r2SCAN predicts that As₄Rh₆Yb in P6̄m2 has a bulk modulus of elasticity of 190 GPa.
r2SCAN gives B6As in R-3m a bulk modulus of elasticity of 190 GPa. Experimentally, it has a bulk modulus of 150 GPa (powder, 300 K, synchrotron X-ray diffraction in a diamond anvil cell).